| Crystal | Symmetry | Case | experiment | Method | Result |
|---|---|---|---|---|---|
| Fe2CoPt | Amm2 | -1.5% uniaxial strain along [001] | - | GGA-PBE | lattice constant a 7.309 Å; lattice constant b 3.785 Å; lattice constant c 11.03 Å; density 11.94 g/cm³; mean distance to the nearest neighbour 2.533 Å; shortest distance from Co to its first shell of neighbours 2.487 Å |
| BaB₂S₄ | Cc | - | volume 20.99 Å³/atom (diffraction) | PBEsol+D3 | volume 20 Å³ per atom |
| GaB5N3As3 | P-6m2 | - | - | rev-vdW-DF2 | density 3.895 g/cm³; mean distance to the nearest neighbour 1.829 Å; lattice constant a 3.132 Å; lattice constant c 19.60 Å; mean distance from the As site to its 3 nearest neighbours 1.849 Å |
| Li₆SiWTe₈ | P-42m | +1.6% biaxial strain in the (001) plane | - | PET-MAD-S 1.6 (machine-learned potential) | volume 37 Å³ per atom |
| Mg₂SSe | P-4m2 | - | - | GW (G₀W₀@LDA) | calculated band gap 4.1 eV |
| ScCu4In3O8 | C2/m | - | - | MACE-MPA-0 (machine-learned potential) | bulk modulus 113 GPa |
| LiScBr4 | Cmmm | - | - | LDA (VWN) | calculated band gap 1.9 eV |
| W₃Se₄Te₂ | P3m1 | - | - | optB88-vdW | energy of formation -0.1 eV per atom |